Formula; Symmetry; Case; Theory; Result; lab value
W; Im-3m; -; r2SCAN meta-GGA; "C44 146.5 GPa; ν_H 0.294; longitudinal acoustic velocity (polycrystalline average) 5.287 km/s; speed of sound (shear waves, polycrystal) 2.856 km/s; θ_D from elastic constants 378.9 K"; C44 = 160.8 GPa (295 K, ultrasonic interferometry), Poisson's ratio = 0.27 (polycrystal, 298 K, typical value, isotropic), longitudinal speed of sound = 5180 m/s (298 K, annealed), transverse speed of sound = 2.86 km/s (298 K), Debye temperature = 383 K (calorimetric, low-temperature limit)
B5N3P2; R3m, No. 160; -; PET-MAD-S 1.6 (machine-learned potential); C44 196.1 GPa; -
ordered In0.5Ga0.5AlSe3; R3, No. 146; -; MACE-MPA-0 (machine-learned potential); "C44 16.54 GPa; ν_H 0.346; longitudinal acoustic velocity (polycrystalline average) 4.184 km/s; speed of sound (shear waves, polycrystal) 2.030 km/s; θ_D from elastic constants 240.7 K"; -
NiCo5Cu2; P4/mmm, No. 123; -; PET-OMat-S (machine-learned potential); "C44 118.3 GPa; ν_H 0.307; longitudinal acoustic velocity (polycrystalline average) 5.547 km/s; speed of sound (shear waves, polycrystal) 2.928 km/s; θ_D from elastic constants 436.8 K"; -
NbTiC2; P4/mmm, No. 123; -; SevenNet-0 (machine-learned potential); "C44 100.4 GPa; ν_H 0.293; longitudinal acoustic velocity (polycrystalline average) 8.543 km/s; speed of sound (shear waves, polycrystal) 4.623 km/s; θ_D from elastic constants 693.1 K"; -
PbMgS2; R-3m; -; PET-MAD-S 1.6 (machine-learned potential); "C44 43.31 GPa; ν_H 0.255; longitudinal acoustic velocity (polycrystalline average) 4.515 km/s; speed of sound (shear waves, polycrystal) 2.588 km/s; θ_D from elastic constants 305.1 K"; -
InYN2; P4/mmm, No. 123; -; DFT (PBEsol); C44 107.8 GPa; -
Ru3Mn3AsP2; P-6, No. 174; -; PET-OMat-S (machine-learned potential); "C44 78.91 GPa; ν_H 0.307; longitudinal acoustic velocity (polycrystalline average) 5.775 km/s; speed of sound (shear waves, polycrystal) 3.045 km/s; θ_D from elastic constants 424.5 K"; -
Bi2Mg2Ca; P-3m1, No. 164; -; SevenNet-l3i5+D3(BJ) (machine-learned potential); "C44 17.22 GPa; ν_H 0.332; longitudinal acoustic velocity (polycrystalline average) 3.219 km/s; speed of sound (shear waves, polycrystal) 1.615 km/s; θ_D from elastic constants 175.0 K"; -
ZnHf2; I4/mmm, No. 139; -; PET-MAD-S 1.6 (machine-learned potential); "C44 86.71 GPa; ν_H 0.316; longitudinal acoustic velocity (polycrystalline average) 3.694 km/s; speed of sound (shear waves, polycrystal) 1.916 km/s; θ_D from elastic constants 237.5 K"; -
PtScSb; F-43m, No. 216; on the lattice of ScNiSb; r2SCAN meta-GGA; "C44 87.81 GPa; ν_H 0.341; longitudinal acoustic velocity (polycrystalline average) 5.507 km/s; speed of sound (shear waves, polycrystal) 2.705 km/s; θ_D from elastic constants 340.2 K"; -
gamma-CuBr; F-43m; -; PBE+U; "C44 17.29 GPa; ν_H 0.355; longitudinal acoustic velocity (polycrystalline average) 3.225 km/s; speed of sound (shear waves, polycrystal) 1.528 km/s; θ_D from elastic constants 177.7 K"; C44 = 14.7 GPa, longitudinal speed of sound = 3.33 km/s (single crystal, low temperature, resonant Brillouin scattering), Debye temperature = 207 K (300 K)
Fe6CoPt; P4/mmm; -; SevenNet-l3i5 (machine-learned potential); C44 96.25 GPa; -
ScAgCs2Cl6; P4/mmm, No. 123; -; SevenNet-0 (machine-learned potential); C44 7.24 GPa; -
ZnSiN2; P3m1; -; SevenNet-l3i5 (machine-learned potential); "C44 66.93 GPa; ν_H 0.307; longitudinal acoustic velocity (polycrystalline average) 7.826 km/s; speed of sound (shear waves, polycrystal) 4.130 km/s; θ_D from elastic constants 622.2 K"; -
PtCoSi4; P4/mmm; -; SevenNet-l3i5 (machine-learned potential); C44 40.43 GPa; -
NbHf2Sr3O9; P-3m1, No. 164; -; SevenNet-0 (machine-learned potential); "C44 88.46 GPa; ν_H 0.300; longitudinal acoustic velocity (polycrystalline average) 6.132 km/s; speed of sound (shear waves, polycrystal) 3.278 km/s; θ_D from elastic constants 451.9 K"; -
ordered Ge2.5Si0.5N4; F-43m, No. 216; -; DFT (PBE); "C44 227.9 GPa; ν_H 0.199; empirically predicted hardness H_V 25.95 GPa; longitudinal acoustic velocity (polycrystalline average) 8.723 km/s; speed of sound (shear waves, polycrystal) 5.349 km/s; θ_D from elastic constants 817.6 K"; -
vanadium metal (V); Im-3m, No. 229; -; DFT (PBE); "C44 22.87 GPa; ν_H 0.411; longitudinal acoustic velocity (polycrystalline average) 6.041 km/s; speed of sound (shear waves, polycrystal) 2.342 km/s; θ_D from elastic constants 332.4 K"; C44 = 43 GPa (bcc), Poisson's ratio = 0.36 (bcc), longitudinal speed of sound = 6000 m/s (bcc), transverse speed of sound = 2774 m/s (293 K), Debye temperature = 380 K (low-temperature value)
fcc platinum; -; -; r2SCAN meta-GGA; "C44 55.77 GPa; ν_H 0.414; longitudinal acoustic velocity (polycrystalline average) 3.964 km/s; speed of sound (shear waves, polycrystal) 1.518 km/s; θ_D from elastic constants 206.0 K"; C44 = 77 GPa (fcc), Poisson's ratio = 0.39, longitudinal speed of sound = 3.96 km/s (polycrystal, 293 K), transverse speed of sound = 1.67 km/s (298 K), Debye temperature = 229 K (calorimetric, low-temperature limit)
elemental rhodium (Rh); Fm-3m, No. 225; -; DFT (PBE); C44 186.2 GPa; C44 = 184.1 GPa (single crystal, 300 K)
tantalum monoarsenide (TaAs); I41md, No. 109; -; DFT (PBEsol); C44 91.38 GPa; -
hexagonal diamond (carbon); -; -; PET-OMat-S (machine-learned potential); "C44 465.8 GPa; ν_H 0.067; empirically predicted hardness H_V 78.28 GPa; longitudinal acoustic velocity (polycrystalline average) 17.93 km/s; speed of sound (shear waves, polycrystal) 12.21 km/s; θ_D from elastic constants 2214 K"; "C (cubic, Fd-3m): longitudinal speed of sound = 18.2 km/s; C (diamond): Debye temperature = 2230 K (low temperature limit); C (diamond, Fd-3m): Poisson's ratio = 0.07 (CVD), Knoop hardness = 96 GPa (single crystal, maximum over indenter orientations and crystal faces), transverse speed of sound = 12300 m/s"
Ga2Zn4O7; P63/mmc, No. 194; -; MACE-MPA-0 (machine-learned potential); "C44 46.26 GPa; ν_H 0.359; longitudinal acoustic velocity (polycrystalline average) 6.095 km/s; speed of sound (shear waves, polycrystal) 2.857 km/s; θ_D from elastic constants 421.4 K"; -